Calculated properties

MgCd2SeTe2 (Cm), (010) surface, 9.0 Å film by r2SCAN → surface energy 0.32 J/m²
Ta2O5 (Cmmm), (010) surface, 6.5 Å film by HSE03 → calculated smallest direct gap 4.225 eV [observed: bulk Ta2O5 (Amm2): band gap = 4.0 eV (powder, diffuse reflectance)]
monoclinic ordered W₀.₅Mo₀.₅SSe (Pm, #6), ultrathin sheet, 2 layers by HSE06@PBE → calculated smallest direct gap 2.026 eV [observed: W0.5Mo0.5SSe (alloy, P63/mmc): optical gap = 1.74 eV (nanostructure, UV-Vis absorbance)]
tetragonal BiYNa(100) (I4/mmm, #139), 4.8 Å film by PBEsol → mean distance to the nearest neighbour 3.080 Å, distance between the film's outermost nuclei 2.515 Å, shortest distance between two atoms 2.986 Å
hexagonal WSe₂ (P6₃/mmc, #194), under -4.5% of biaxial strain in the (0001) plane by r2SCAN → calculated widest gap near the Fermi level 0.921 eV, calculated gap between filled and empty levels 0.921 eV [observed: WSe2 (P63/mmc): band gap = 1.2 eV (n-type)]
alpha-GeSe, ultrathin sheet, 2 layers by LDA → hole mass (harmonic mean over directions) 0.267 m_e
orthorhombic ordered MgZnSn₀.₅Si₀.₅O₄ (Imm2, #44) by PBE → energy of formation -2.07 eV per atom
beta-GaAlO3 (C2/m), (001) surface, 11.2 Å film by PBE → electron affinity 5.62 eV